Calculated properties

- ZrTiO4 (space group Pmmm), +2.4% uniaxial strain along [010]: rSCAN (remark: doubtful) electron band mass 1.11 mₑ
- Hf4Mo (space group C2/m): rev-vdW-DF2 N(E) within ~0.2 eV of EF 1.038 states/eV per atom
- PbSnLa4O10 (space group P2/m), +1.5% uniaxial strain along [010]: HSE06 calculated lowest direct band-gap energy E_dir 2.745 eV, harmonic mean of the directional hole effective masses 1.758 mₑ, strain-induced change in total energy 2.268 meV atom⁻¹, longitudinal stress in uniaxial tension (+) or compression (−) 3.509 GPa
- A15 PbV3: rSCAN (remark: doubtful: it includes the strain energy of another functional's geometry) E_f 0.19 eV atom⁻¹
- 2H-NbS2 (space group P63/mmc): MS1 N(E) within ~0.2 eV of EF 0.881 states/eV per atom
- Bi6S2Se2Te5 (space group C2/m): r2SCAN+D3(BJ) electron band mass 0.15 mₑ
- Sn2Cu5S7 (space group C2): r2SCAN N(E) within ~0.4 eV of EF 0.375 states/eV per atom
- C22H32S4 (space group P-1): r2SCAN+D3(BJ) harmonic mean of the directional hole effective masses 2.025 mₑ, Hill-averaged shear modulus GH 3.70 GPa, Young's modulus (Voigt–Reuss–Hill average) 10.08 GPa, Poisson's ratio νH in the Hill approximation 0.360
- Pb3O4 (space group Pbam), +1% uniaxial strain along [100]: SOGGA11 electron band mass 0.57 mₑ
- Al4Cu2Ir (space group Cmmm), at 6 GPa: HSE06 calculated energy gap 0.00 eV
- FeCr3 (space group Cmcm): MVS (remark: doubtful) calculated energy gap 0.00 eV
- IrSr6O (space group P-31m): r2SCAN stiffness matrix element C33 61.64 GPa, stiffness matrix element C44 4.89 GPa, Poisson's ratio νH in the Hill approximation 0.323, polycrystalline longitudinal sound velocity 2.698 km s⁻¹, shear sound speed (polycrystalline) 1.380 km s⁻¹, Debye temperature from elastic wave velocities 134.3 K
- SnMgP2O8 (space group C2/m): MACE-MPA-0 (machine-learned potential) (remark: without LO-TO splitting) highest-frequency Γ mode without LO–TO splitting 1161 cm-1
- Ta4WCrZr2C8 (space group P-1), +3% biaxial strain in the (001) plane: HSE06 calculated energy gap 0.00 eV
- PmPo (space group Fm-3m): vdW-DF cell volume per atom 35.7 Å^3/atom; vs measured: volume = 32.16 Å³/atom (diffraction)
- Mn2RhIr5Zr8 (space group Cm): PET-OMat-S (machine-learned potential) lowest zone-center optical phonon frequency (negative if imaginary) 38.26 cm-1
- Zn4Mg6Sr (space group P-6m2): vdW-DF-C09 cell volume per atom 20.8 Å^3/atom
- TiW3S6Te2 (space group Imm2): r2SCAN+D3(BJ) N(E) within ~0.4 eV of EF 0.336 states/eV per atom
- Pd5FeSb (space group P4/mmm): mBEEF (remark: doubtful: it includes the strain energy of another functional's geometry) E_f -0.39 eV atom⁻¹
- RhBaO6Br (space group P312): vdW-DF E_f -0.93 eV atom⁻¹
- TaSnTiSe6 (space group P3m1): r2SCAN+rVV10 mass density 6.441 g/cm3, average nearest-neighbor distance 2.616 Å, lattice parameter a 3.628 Å, lattice parameter c 18.57 Å, mean Sn-site bond distance (CN = 6) 2.661 Å
- Hf2S (space group P6_3/mmc), -0.8% uniaxial strain along [1-100]: AM05 (remark: doubtful) N(E) within ~0.2 eV of EF 0.474 states/eV per atom
- SrGa4Ge3 (space group P4/mmm): r2SCAN mass density 5.590 g/cm3, average nearest-neighbor distance 2.746 Å, lattice parameter a 4.170 Å, lattice parameter c 9.986 Å, mean Ga-site bond distance (CN = 4) 2.685 Å
- C4H5N3O5 (space group P-1), -1.5% biaxial strain in the (001) plane: DSH calculated lowest direct band-gap energy E_dir 5.545 eV
- Sc3LaO6 (space group Imm2): r2SCAN maximum distance from O to its first-shell neighbors 2.229 Å
- Ca4SbBr5 (space group C2/m), +3% uniaxial strain along [010]: HSE06 maximum distance from Br to its first-shell neighbors 3.138 Å, mean transverse strain ε_trans -0.820 %
- Al3NbCN3 (space group P3m1): TPSS N(E) within ~0.2 eV of EF 0.251 states/eV per atom
- fcc Ar: PBEsol+D3(BJ)-ATM+SOC cell volume per atom 40.6 Å^3/atom
- hexagonal ZrO, +1.5% biaxial strain in the (0001) plane, other dimensions held: TPSS N(E) within ~0.2 eV of EF 0.058 states/eV per atom
- Re8V (space group I4/mmm): r2SCAN+SOC E_f 0.12 eV atom⁻¹
- Cs2ZnCl3F2 (space group Amm2), +1% uniaxial strain along [010]: r2SCAN cell volume per atom 27.5 Å^3/atom
- C18H10O2 (space group P21/c): HSE06+D3(BJ) cell volume per atom 10.0 Å^3/atom